DFT results

When an atomically thin sheet of ordered Sn0.5Ge0.5Se2 (both in-plane lattice constants changed by +1.2%) is calculated with GGA-PBE, the lowest optical phonon at the zone centre (negative if imaginary) is 66.10 cm⁻¹.
When CuLi2TeS3I (space group Cm) is calculated with PET-MAD-S 1.6 (machine-learned potential), the lowest optical phonon at the zone centre (negative if imaginary) is 69.07 cm⁻¹.
When L12 CuAu3 (+1.5% (001) biaxial strain, out-of-plane dimension fixed) is calculated with GGA-PBE, the lowest optical phonon at the zone centre (negative if imaginary) is 69.30 cm⁻¹.
When GaAl5P6 (space group P31m) (+1.6% (0001) biaxial strain, out-of-plane dimension fixed) is calculated with GFN1-xTB (tight binding), the lowest optical phonon at the zone centre (negative if imaginary) is 89.86 cm⁻¹.
We ran GGA-PBEsol on SrKCO3F (space group P-6m2) (+1.5% strain applied along the [0001] axis) and found that its lowest optical phonon at the zone centre (negative if imaginary) is 68.60 cm⁻¹, its mean electronic relative permittivity is 2.362, its long-wavelength refractive index (mean over directions) is 1.537 and its birefringence (extraordinary less ordinary index) is -0.122. In experiments on unstrained SrKCO3F (P-6m2), the size of the birefringence is 0.1049 (at 1064 nm, refractive indices measured at five wavelengths).
We ran GGA-PBEsol on WTeO6 (space group P4mm) and found that its lowest optical phonon at the zone centre (negative if imaginary) is -110.8 cm⁻¹.
We ran GGA-PBE on LiGa3 (space group Pm-3m) (-2.4% (111) biaxial strain, out-of-plane dimension fixed) and found that its lowest optical phonon at the zone centre (negative if imaginary) is 96.16 cm⁻¹.
When vacancy-ordered double perovskite cesium hexachlorostannate (+2% (001) biaxial strain, out-of-plane dimension fixed) is calculated with GGA-PBE, the lowest optical phonon at the zone centre (negative if imaginary) is 29.84 cm⁻¹, the mean electronic relative permittivity is 2.621 and the long-wavelength refractive index (mean over directions) is 1.619. As measured, unstrained Cs2SnCl6 (cubic, Fm-3m) has a refractive index of 1.672 (at 589 nm).
When AgCo (space group Cmmm) is calculated with EAM (force field), the lowest optical phonon at the zone centre (negative if imaginary) is 68.21 cm⁻¹.
We ran PET-OMat-S (machine-learned potential) on rhombohedral Sb (space group R-3m) (+3.6% biaxial strain in the (0001) plane, other dimensions held) and found that its lowest optical phonon at the zone centre (negative if imaginary) is 115.7 cm⁻¹.
When zinc aluminum selenide (space group I-4) (-3% strain applied along the [001] axis) is calculated with PET-OMat-S (machine-learned potential), the lowest optical phonon at the zone centre (negative if imaginary) is 79.39 cm⁻¹.
We ran SevenNet-l3i5 (machine-learned potential) on AlTh2 (space group I4/mcm) and found that its lowest optical phonon at the zone centre (negative if imaginary) is 46.30 cm⁻¹.
We ran PET-MAD-S 1.6 (machine-learned potential) on In2YN3 (space group P-3m1) and found that its lowest optical phonon at the zone centre (negative if imaginary) is 103.6 cm⁻¹.
We ran GGA-PBEsol on AlBN2 (space group P-4m2) (+3.6% shear deformation between [100] and [001]) and found that its lowest optical phonon at the zone centre (negative if imaginary) is 423.0 cm⁻¹ and its mean electronic relative permittivity is 4.870.
We ran MACE-MPA-0 (machine-learned potential) on ZnSnO2 (space group R3m) and found that its lowest optical phonon at the zone centre (negative if imaginary) is 57.99 cm⁻¹.
We ran r2SCAN meta-GGA on alpha-Zr2N2S (+2.4% biaxial strain parallel to (11-20)) and found that its lowest optical phonon at the zone centre (negative if imaginary) is 146.3 cm⁻¹.